Simulation summary

PBEsol gives ordered SrZr0.5Ti0.5O3 (Pmm2) a cell volume per atom of 13.1 Å³ per atom. revPBE gives CoSe (P6_3/mmc) (lattice parameters set to TiSe values) a near-Fermi-level density of states (DOS, window half-width ≈ 0.2 eV) of 1.873 states/eV per atom, an average band velocity magnitude at E_F of 1.548 10⁵ m/s, a spin polarization near the Fermi level of -40.24 % and a largest single-site spin moment (m_max) of 1.374 Bohr magnetons. PET-OMat-S (machine-learned potential) gives CoNiAl2 (Pm) (+1.6% biaxial strain in the (001) plane) a strain energy per atom of 5.618 meV atom⁻¹ and a mean biaxial stress (tension positive) of 4.343 GPa. PBEsol predicts that Ba2ZrPbO6 (Fm-3m) has a calculated energy band gap of 2.40 eV. When unstrained InGaO3 (β-Ga2O3 type, C2/m) is measured, the band gap is 3.3 eV (approximate). HSE06@PBE predicts that InGaO3 (Cm) ([010] axis strained uniaxially by +1.5%) has a calculated energy band gap of 2.70 eV. In experiments on SnS (Fm-3m), a = 5.8 Å (diffraction). In experiments on SnS (GeS type, Pnma), the density is 5.19 g/cm³ (X-ray density, X-ray diffraction). PBEsol gives rock-salt SnS (Fm-3m) a mass per unit volume of 5.308 g/cm^3, an avg. NN distance r_NN of 2.868 Å, a length of lattice vector a of 5.735 Å and an average S-site bond length (6 nearest neighbors) of 2.868 Å. PBE+U gives RbFeP3O9 (R3) a net magnetization of 0.29 μB per atom. PBE gives ordered In0.5Ga0.25Al0.25As (Pm) ((100) plane strained biaxially by +3%, remaining dimensions unchanged) a strain energy per atom of 18.07 meV atom⁻¹ and a mean biaxial stress (tension positive) of 3.526 GPa. r2SCAN+rVV10 gives IrNiGeSi (Pm) (remark: doubtful: it includes the strain energy of another functional's geometry) a formation energy per atom of -0.48 eV atom⁻¹. PBE gives Co3S4 (Fd-3m) (-0.8% uniaxial strain along [001]) a calculated energy band gap of 0.00 eV. PET-OMat-S+D3(BJ) (machine-learned potential) predicts that ordered In0.5Ga0.5Se (P-6m2) has an elastic stiffness constant C44 of 8.03 GPa and a Poisson's ratio (Hill) of 0.269. GLLB-SC gives BN (P6_3/mmc) ((0001) plane strained biaxially by +1%, remaining dimensions unchanged) an electron band mass of 0.71 mₑ. PBEsol predicts that ThOs2Ge2 (I4/mmm) has a bulk modulus of 182 GPa. In experiments on unstrained MnNiO3 (R-3), the ordered moment is 2.2 μB (for Mn, neutron diffraction). HSE06 predicts that ilmenite-type MnNiO3 (R-3) ([1-100] axis strained uniaxially by +4.5%) (remark: not the ground state) has a largest single-site spin moment (m_max) of 3.171 Bohr magnetons. PBEsol gives WHf2SiO8 (P3m1) (at 8 GPa) a length of lattice vector a of 5.642 Å, a lattice constant c of 10.23 Å, a mass per unit volume of 4.102 g/cm^3 and an avg. NN distance r_NN of 1.742 Å. LDA+U gives Hf3TiO8 (C222) (+2% biaxial strain in the (001) plane, other dimensions held) (remark: doubtful) a reciprocal of the direction-averaged inverse hole effective mass of 2.323 mₑ. PET-OMAD-S (machine-learned potential) predicts that TiCoCu2 (P4mm) (under 6 GPa) has a cell volume per atom of 11.7 Å³ per atom. PBEsol predicts that MgZn2Te3 (P-4m2) has a length of lattice vector a of 4.362 Å, a lattice constant c of 18.71 Å, a mass per unit volume of 5.017 g/cm^3, an avg. NN distance r_NN of 2.671 Å, a minimum distance from Mg to its nearest neighbors of 2.764 Å and a distance from magnesium to the furthest atom in its first coordination sphere of 2.768 Å. PBEsol gives Ti3Ta5C4 (P3m1) ([0001] axis strained uniaxially by -1.5%) a strain energy per atom of 3.636 meV atom⁻¹ and an axial stress under uniaxial loading (tensile positive) of -5.562 GPa. r2SCAN+rVV10 gives Cu3Ni3P4Cl4 (Imm2) a near-Fermi-level density of states (DOS, window half-width ≈ 0.4 eV) of 0.554 states/eV per atom. PBEsol predicts that KAsO2 (R-3m) has a G_Hill of 50.31 GPa, an E_Hill of 128.4 GPa, an elastic stiffness constant C11 of 172.1 GPa, an elastic stiffness constant C12 of 62.70 GPa and an elastic stiffness constant C13 of 56.67 GPa. In experiments on Ti6BSi2 (P-62m), the volume is 14.86 Å³/atom (diffraction). PBE predicts that Ti6BSi2 (P-62m) has a cell volume per atom of 14.7 Å³ per atom. PBE gives a sheet of VSSe (on the lattice of MoSSe) (remark: doubtful) a WF of 5.75 eV. PBEsol predicts that HfTiGe2 (Pmma) (-3.6% uniaxial strain along [001]) has a cell volume per atom of 16.6 Å³ per atom. PET-OMAD-S+D3(BJ) (machine-learned potential) gives ordered Na0.5K0.5TaO3 (R3) (under 2 GPa) a cell volume per atom of 12.1 Å³ per atom. vdW-DF predicts that LuAlO3 (I4/mcm) has a calculated min. direct gap of 4.186 eV. r2SCAN gives Ba3NiV2O9 (P6_3/mmc) a net magnetization of 0.13 μB per atom. MACE-MPA-0 (machine-learned potential) predicts that LiAg3Al4O8 (C2) has a G_Hill of 34.09 GPa, an E_Hill of 91.39 GPa, a Poisson's ratio (Hill) of 0.340, an aggregate compressional wave velocity V_P of 5.585 km/s, a v_t (polycrystal) of 2.748 km/s and a Debye temperature from elastic constants of 390.5 K. PBE predicts that IrCo2PdSi4 (Pm) has a near-Fermi-level density of states (DOS, window half-width ≈ 0.2 eV) of 0.274 states/eV per atom. PBE predicts that ZrTaSi4 (F222) ([001] axis strained uniaxially by +1%) has a cell volume per atom of 15.7 Å³ per atom. vdW-DF gives Sc5AlN6 (C2/m) a calculated energy band gap of 0.26 eV. PBE gives KLaZr2O6 (Pmm2) (remark: doubtful: it includes the strain energy of another functional's geometry) a formation energy per atom of -3.18 eV atom⁻¹.